First-principles data

compound, space group, case, theory, remark, result, lab value
Al3Y, Pm-3m, on the lattice of Mg3Y, HSE12, without LO-TO splitting, top optical phonon 176 cm⁻¹, -
D1a WNi₄, -, +1.2% axial strain in the [110] direction, DFT (PBEsol), -, volume 11.3 Å³ per atom, unstrained WNi4 (I4/m): volume = 11.67 Å³/atom (diffraction)
HfZrCGe, P6̄m2, -, DFT (r2SCAN), -, resistivity from phonons at 300 K (in the basal plane) 29.32 μΩ cm; resistivity from phonons at 300 K (along c) 54.73 μΩ cm; electron-phonon coupling constant λ 0.512; electrons' mean free path at 300 K 5.253 nm, -
CuHg₂AlTe₄, I4̄2m, -, DFT (PBEsol), -, shear modulus (Hill average) 18.34 GPa; Young's modulus (Hill average) 48.90 GPa; elastic constant C11 63.85 GPa; elastic constant C12 41.03 GPa; elastic constant C13 41.48 GPa; elastic constant C33 63.76 GPa, -
molybdenum hemicarbide (Mo₂C), R3̄m, -, DFT (PBEsol), -, lowest optical phonon at the zone centre (negative if imaginary) 165.5 cm⁻¹; resistivity from phonons at 300 K (in the basal plane) 11.28 μΩ cm; resistivity from phonons at 300 K (along c) 16.19 μΩ cm; electron-phonon coupling constant λ 0.457; electrons' mean free path at 300 K 6.551 nm, "Mo2C (Pbcn): electron–phonon coupling constant = 0.51 (polycrystal, by McMillan's formula, inverted McMillan formula); Mo2C (hexagonal, P63/mmc): resistivity = 41 μΩ cm (single crystal, along c, approximate, annealed at 2200 C for 4 h); Mo2C (phase not stated): resistivity = 71 μΩ cm"
Hf₂RuCu, Fm3̄m, +0.8% axial strain in the [110] direction, r2SCAN+SOC, -, "density of states within about 0.2 eV of the Fermi level 0.654 states/eV per atom; mean Fermi velocity 3.656 10⁵ m/s; energy relative to the unstrained cell 0.495 meV/atom; uniaxial stress, positive in tension 1.186 GPa", -
RbAgF₂, R3̄m, -, SevenNet-l3i5 (machine-learned potential), without LO-TO splitting, top optical phonon 458 cm⁻¹, -
Rh2PdSi2, P4/mbm, -, DFT (r2SCAN), -, lattice constant a 6.921 Å; lattice constant c 2.787 Å; density 9.163 g/cm³; mean distance to the nearest neighbour 2.474 Å, -
CaYLiS₃, C2/m, -, SevenNet-l3i5 (machine-learned potential), -, shear modulus (Hill average) 30.61 GPa; Young's modulus (Hill average) 78.36 GPa; Poisson's ratio (Hill average) 0.280; longitudinal speed of sound in a polycrystal 5.784 km/s; transverse speed of sound in a polycrystal 3.196 km/s; elastic Debye temperature 381.7 K, -
InAl2, R-3m, -, HSE12s, -, bulk modulus 46 GPa, -
VSnS₂Te₂, P3m1, -, r2SCAN+D3(BJ), -, density 5.474 g/cm³; mean distance to the nearest neighbour 2.642 Å; lattice constant a 3.654 Å; lattice constant c 12.83 Å; mean distance from the V site to its 6 nearest neighbours 2.715 Å, -
RuRhInSn, F4̄3m, -, optB88-vdW, -, calculated band gap 0.00 eV, -
Heusler Co₂MnGa, Fm3̄m, -1% (111) biaxial strain, PET-OMat-S (machine-learned potential), without LO-TO splitting, top optical phonon 273 cm⁻¹, "Co2MnGa (Fm-3m): highest zone-centre phonon = 260 cm⁻¹ (film, room-temperature infrared reflectance and transmittance)"
LiMg, P6̄m2, -, vdW-DF, -, "resistivity times mean free path, ρλ (along c) 12.53 10⁻¹⁶ Ω m²", -
PrAuSn, P6₃mc, -, PET-OMat-S (machine-learned potential), -, energy of formation -0.85 eV per atom, -
normal spinel magnesium aluminum oxide, -, +2% axial strain in the [110] direction, DFT (PBEsol), without LO-TO splitting, top optical phonon 734 cm⁻¹, "unstrained MgAl2O4 (cubic spinel, Fd-3m): highest zone-centre phonon = 782 cm⁻¹ (single crystal, Raman spectroscopy)"
AuIn3As2Te2, P-4m2, -, HSE12, -, calculated smallest direct gap 0.195 eV, -
sodium cyanamide (Na₂CN₂), C2/m, -, r2SCAN0, -, volume 12.6 Å³ per atom, -
ordered AlP₀.₅As₀.₅, R3̄m, +2.4% (0001) biaxial strain, DFT (PBEsol), -, "density of states within about 0.2 eV of the Fermi level 0.341 states/eV per atom; energy relative to the unstrained cell 8.243 meV/atom; mean in-plane stress, positive in tension 3.227 GPa", -
Ag₃PdNi, P2/m, external pressure of 4 GPa, MACE-MPA-0 (machine-learned potential), without LO-TO splitting, top optical phonon 216 cm⁻¹, -
CaAlGa₃, I4̄m2, -, DFT (PBEsol), -, "resistivity times mean free path, ρλ (along c) 37.47 10⁻¹⁶ Ω m²", -
Cs₂NaAsF₆, Fm3̄m, -, HSE06+BSE, -, binding energy of the lowest direct exciton 1.371 eV; energy of the lowest bright exciton 4.665 eV; refractive index at 589 nm with excitons 1.687, -
K₄Be₄AsP₃, Imm2, -, DFT (PBEsol), -, calculated band gap 0.84 eV, -
Sc₂InN₃, Immm, external pressure of 10 GPa, B3PW91, -, calculated band gap 2.55 eV, -
Pt2CdAl, P4/mmm, -, PBEsol+SOC, -, density of states within about 0.2 eV of the Fermi level 0.294 states/eV per atom, -
CaHe2TiF6, Fm-3m, -, DFT (r2SCAN), -, volume 14.0 Å³ per atom, -
α-tungsten diphosphide, -, -, DFT-LDA, -, volume 14.2 Å³ per atom, volume = 14.60 Å³/atom (diffraction)
Hg₂SiGePAs₃, P1, -, hybrid DFT (HSE06), -, calculated band gap 0.44 eV, -
BaZnOPo, P6₃mc, -, PBEsol+U, -, hole mass (harmonic mean over directions) 0.231 m_e, -
Ti2ZrMoC4, Pmmm, -, DFT (r2SCAN), -, calculated band gap 0.00 eV, -
hexagonal GaTe, P63/mmc, +1.8% shear strain between [11-20] and [1-100], rVV10, without LO-TO splitting, top optical phonon 265 cm⁻¹, "GaTe (P63/mmc): highest zone-centre phonon = 287 cm⁻¹ (by Raman spectroscopy, on a film)"
Ag₂CdSiS₃Se, Cm, -, DFT-LDA, -, hole mass (harmonic mean over directions) 0.992 m_e, -